Computed values

| formula | symmetry | system | functional | remark | average volume per atom [Å³ per atom] | measured |
|---|---|---|---|---|---|---|
| monoclinic Zn4HgO5 | C2/m, monoclinic | - | AM05 | - | 10.6 | - |
| ZrTi3Se12 | Cm | - | HSE06+D3 | - | 22.3 | - |
| tetragonal V2Cr3 | I4/mmm, tetragonal | biaxial ε_∥ = -2%, (001) plane | PBEsol | - | 11.4 | - |
| monoclinic GaAl3P2As2 | C2, monoclinic | - | PBEsol | - | 21.6 | - |
| orthorhombic CaPbSn2Te4 | Cmmm, orthorhombic | - | HSE06 | - | 33.0 | - |
| tetragonal Sc4ZrHg | P4/mmm, tetragonal | - | HSE06 | - | 23.9 | - |
| orthorhombic Ca2Sn | - | - | LDA | doubtful: it relaxed to a cell whose proportions differ from the given one's by over 8% | 29.3 | - |
| RbAg2AuSe2 | C2/m | - | HISS+SOC | - | 32.4 | - |
| IrGa | P63/mmc | - | r2SCAN | - | 15.9 | IrGa (Pm-3m): volume = 13.55 Å³/atom (diffraction) |
| orthorhombic Cu4Hg2SnGeSe8 | Amm2, orthorhombic | - | MACE-MPA-0 (machine-learned potential) | - | 24.8 | - |
| trigonal NbRe3Se6Te2 | P3m1, trigonal | - | rev-vdW-DF2 | - | 21.6 | - |
| orthorhombic CuAlS2 | Pmn21, orthorhombic | - | r2SCAN | - | 18.5 | CuAlS2 (I-42d): volume = 18.38 Å³/atom (diffraction) |